DFT results

AgSbSe₂ (#123), +0.75% [110] uniaxial strain
functional: PET-OMat-S (machine-learned potential)
volume: 24.2 Å³/atom

Hg₂NBr (#160), at a pressure of 2 GPa
functional: PBE
volume: 24.0 Å³/atom

Mo₄SSeTe₆ (#156)
functional: r2SCAN+rVV10
volume: 24.0 Å³/atom

ordered Cd₀.₅Zn₀.₅O (#156), (0001) in-plane biaxial strain of +2.4%
functional: PBE+D3(BJ)
volume: 14.6 Å³/atom

Cd₃HgS₂Se₂ (#156), (0001) in-plane biaxial strain of +1%
functional: MACE-MPA-0 (machine-learned potential)
volume: 28.8 Å³/atom

W2AuAl5 (P4/mmm), at 10 GPa
functional: PBE
volume: 14.8 Å³/atom

B2 AlPt
functional: PW91
volume: 14.8 Å³/atom

2H-GaAs, -2.4% [1-100] uniaxial strain
functional: Tersoff (force field)
volume: 22.3 Å³/atom
experimental value: unstrained GaAs (F-43m): volume = 22.59 Å³/atom (diffraction)

SnTiPb₂O₆ (#25), (100) in-plane biaxial strain of -1.5%
functional: MACE-MPA-0 (machine-learned potential)
volume: 13.5 Å³/atom

Cu2CdSnO4 (P-3m1)
functional: SevenNet-l3i5 (machine-learned potential)
volume: 15.2 Å³/atom

ordered ZnS₀.₅Se₀.₅ (#160)
functional: Stillinger-Weber (force field)
volume: 21.4 Å³/atom

Sc3In2AlN6 (C2/m), -0.8% biaxial strain in the (001) plane
functional: PBEsol
volume: 11.1 Å³/atom

ordered SnS₁.₅Te₀.₅ (#5), at a pressure of 0.5 GPa
functional: PET-OMAD-S (machine-learned potential)
volume: 28.7 Å³/atom

hexagonal TaSi₂
functional: r²SCAN
volume: 14.4 Å³/atom
experimental value: volume = 14.47 Å³/atom (diffraction)

NbLaBa₂O₆ (#12)
functional: PBE
volume: 16.5 Å³/atom
experimental value: volume = 16.10 Å³/atom (diffraction)

NbVAs₂Cl₂ (#10)
functional: PBEsol
volume: 19.0 Å³/atom

Na2AgBi3S6 (C2/m), +1% biaxial strain in the (001) plane
functional: PET-MAD-S 1.6 (machine-learned potential)
volume: 23.6 Å³/atom

Bi (#229)
functional: rSCAN
volume: 31.1 Å³/atom
experimental value: Bi (R-3m): volume = 34.99 Å³/atom (4 K, diffraction)

SnNbS₂Se₂ (#10), (100) in-plane biaxial strain of -0.8%
functional: LDA
volume: 22.0 Å³/atom

Pt₂Ru₃ (#164)
functional: MACE-MPA-0 (machine-learned potential)
volume: 16.7 Å³/atom

Ga₆AsN₅ (#157), (0001) in-plane biaxial strain of +1.6%
functional: PBE
volume: 13.7 Å³/atom

PdCs₂F₄ (#139)
functional: LDA
volume: 18.4 Å³/atom

YTaO4 (P-4m2)
functional: PBEsol
volume: 11.2 Å³/atom
experimental value: YTaO4 (P2/c): volume = 12.22 Å³/atom (diffraction)

NbCrSnSrO₆ (#216)
functional: MACE-MPA-0 (machine-learned potential)
remark: not the ground state
volume: 12.9 Å³/atom

CoNbSi₂ (#123)
functional: PET-OMat-S (machine-learned potential)
volume: 13.4 Å³/atom

TiMn2 (P63/mmc), -2% biaxial strain in the (0001) plane
functional: SevenNet-0 (machine-learned potential)
volume: 12.5 Å³/atom
experimental value: unstrained TiMn2 (P63/mmc): volume = 13.27 Å³/atom (diffraction)

SnTiBa₂O₆ (#99), (001) in-plane biaxial strain of -1%
functional: rigid-ion Morse (force field)
remark: doubtful
volume: 13.3 Å³/atom

In₇P₅As₂ (#160), (0001) in-plane biaxial strain of +1.5%
functional: PBE+D3(BJ)
volume: 27.2 Å³/atom

ordered Cd₀.₅Hg₀.₅S (#156)
functional: Stillinger-Weber (force field)
volume: 25.0 Å³/atom

L12 AlPt₃
functional: PBEsol
volume: 14.5 Å³/atom

Te (#221), -2% [110] uniaxial strain
functional: r²SCAN
volume: 32.3 Å³/atom
experimental value: unstrained Te (P3121): volume = 34.00 Å³/atom (diffraction)

MoAs (#109)
functional: revPBE
volume: 16.6 Å³/atom